Calculated properties

[PBE] InAlN2 in P3m1: calculated widest band gap in the vicinity of the Fermi level = 0.666 eV, calculated energy gap between occupied and unoccupied states = 0.666 eV [observed: Al0.5In0.5N (alloy, wurtzite, P63mc): optical gap 2.56 eV (film, sputtered on sapphire, degenerate n-type 10^20-10^21 cm-3, Burstein-Moss shifted)]
[HSEsol] (11-20) SrCdF4 surface in R-3m, 7.9 Å thick layer: ionization potential (IP) = 8.18 eV
[rSCAN] TaWMo2Se8 in Pmm2, neutral vacancy on the Se sublattice (VSe) (site 1 of 4), 24-atom cell, chemical potentials of the pure elements (remark: doubtful: it includes the strain energy of another functional's geometry): ΔEf = 3.04 eV
[mBJ] NbFeSb in F-43m, neutral Cu interstitial, 24-atom cell (remark: doubtful: the moment doesn't fit the electron count, so bands are partly filled on this k-mesh): calculated widest band gap in the vicinity of the Fermi level = 0.416 eV, calculated energy gap between occupied and unoccupied states = 0.000 eV [observed: undoped NbFeSb (F-43m): band gap 0.41 eV (room-temperature FTIR reflectance)]
[HSE06] KCaCO3F in P-6m2, (11-20) surface, 5.2 Å film: calculated min. direct gap = 5.395 eV
[PET-MAD-S 1.6 (machine-learned potential)] (110) Na2HgSn surface in F-43m, 5.1 Å thick layer: specific surface energy = 0.34 J/m²
[PBE] Ni2SeS in P-6m2: density of states within about 0.2 eV of the Fermi energy = 0.663 states/eV per atom, mean Fermi velocity ⟨vF⟩ = 3.593 10⁵ m/s
[PBE] (100) TaMo surface in Cmmm, 8.0 Å thick layer: density of states within about 0.2 eV of the Fermi energy = 1.103 states/eV per atom
[r2SCAN] In2AlN3 in P3m1, Ge at the Al position (GeAl), 1 in every 4 substituted: a = 3.399 Å, cell parameter along the c axis = 8.416 Å, avg. dopant–NN distance (4 neighbors) = 2.008 Å, relative change in mean atomic volume = 1.441 %
[LDA] Sn2SiGeS4Se4 in C2 (remark: doubtful: it includes the strain energy of another functional's geometry): excess enthalpy over a mechanical mixture of C2 SnGeS2Se2 and C2 SnSiS2Se2 = 0.796 meV atom⁻¹
[PBE+D3] beta-Si3N4 in P63/m (remark: doubtful: it includes the strain energy of another functional's geometry): enthalpy of formation = -1.17 eV/atom [observed: formation enthalpy -828 kJ/mol (powder, 298.15 K, fluorine combustion calorimetry)]
[PBE] Mg3La3TlGa2 in P-6 (remark: doubtful: differences from other cells or methods may come from unequal k-meshes, smearings or other settings): K0 = 49 GPa
[PET-OMat-S (machine-learned potential)] Ga7AlN8 in Cm, Si at the N position (SiN) (site 2 of 6), 1 in every 24 substituted: energy of substitution = 5.19 eV
[LDA] Cd3Zn5S8 in Pm: enthalpy of formation = -0.79 eV/atom
[PBEsol] (001) rutile VO2 surface in P42/mnm, 5.6 Å thick layer: specific surface energy = 1.25 J/m²
[PBE] TaWSi2C4 in P3m1, neutral C vacancy (next to 3 Ta and 1 W), 32-atom cell, from the pure elements: ΔEf = 0.31 eV
[WC] InGaAlP3 in P3m1, Si at the Ga position (SiGa), 1 in every 4 substituted (remark: doubtful): total magnetization of the cell = 0.310 μ_B, maximum spin magnetic moment on a single atom = 0.030 μ_B
[WC] MgZnGa4O8 in F-43m: conduction-band effective mass = 0.26 m₀
[HSE06] argutite (GeO2), (110) surface, 15.6 Å thick layer: calculated min. direct gap = 3.397 eV [observed: bulk GeO2 (rutile, P42/mnm): band gap 4.68 eV (10 K, optical absorption)]
[PET-OMAD-S+D3(BJ) (machine-learned potential)] ZrTiSeS5 in Pm, two-dimensional crystal, 1 ML: cleavage energy Ecl = 0.64 J/m²
[HSE06] HfZrSn4S8Se4 in P1, neutral vacancy on the S sublattice (VS) (site 8 of 8), 36-atom simulation cell: calculated widest band gap in the vicinity of the Fermi level = 1.139 eV, calculated energy gap between occupied and unoccupied states = 1.139 eV
[PBE] Ag2AlGaTe4 in I-4: longitudinal sound velocity vl (polycrystalline) = 3.433 km/s, polycrystalline transverse sound velocity = 1.756 km/s, θD^el = 185.4 K
[LDA] (001) WMo surface in P21/m, 5.2 Å thick layer (remark: doubtful: it includes the strain energy of another functional's geometry): specific surface energy = 3.37 J/m²
[PBEsol] (10-10) hexagonal close-packed Ru surface, 4.7 Å thick layer: vacuum work function = 5.02 eV [observed: work function 4.6 eV (single crystal, (10-10) face, recommended from several methods)]
[PBE+D3(BJ)] (111) AuIn2 surface in Fm-3m, 7.5 Å thick layer (remark: doubtful: it includes the strain energy of another functional's geometry): specific surface energy = 0.82 J/m²
[PBE] (001) rock-salt PbSe surface in Fm-3m, 9.3 Å thick layer: ionization potential (IP) = 4.59 eV
[HSE06@PBE] (11-20) Cd2HgS2Se surface in P3m1, 4.3 Å thick layer: electron affinity χ = 3.87 eV
[PBEsol] CsRb3Cl4 in Pm-3m: maximum phonon frequency at Γ (simulation cell) = 139.2 cm-1, excess enthalpy over a mechanical mixture of Fm-3m CsCl and Fm-3m RbCl = 9.209 meV atom⁻¹
[GW (G0W0@PBE)] CuAu-ordered InGaP2 in P-4m2: calculated energy band gap = 1.60 eV [observed: Ga0.5In0.5P (alloy, F-43m): band gap 1.92 eV (298 K, totally disordered alloy, near 1:1 Ga:In)]
[PBEsol] (001) SnS2 surface in Fd-3m, 7.8 Å thick layer: electron affinity χ = 4.96 eV [observed: SnS2 (2H polytype, hexagonal layered, P-3m1): electron affinity 4.16 eV (single crystal, (001) face, 300 K, IPES and XPS secondary electron cut-off)]
[PBE+D3(BJ)] 2H-TaS2 in P63/mmc, sheet, 2 layers: nearest-neighbor distance averaged over all atoms = 2.470 Å, height difference Δz between the highest and lowest atoms = 9.173 Å, average interlayer spacing = 6.031 Å
[SevenNet-l3i5+D3(BJ) (machine-learned potential)] HfO2 in Pca21, neutral Hf vacancy, 24-atom cell, Hf-rich: ΔEf = 16.65 eV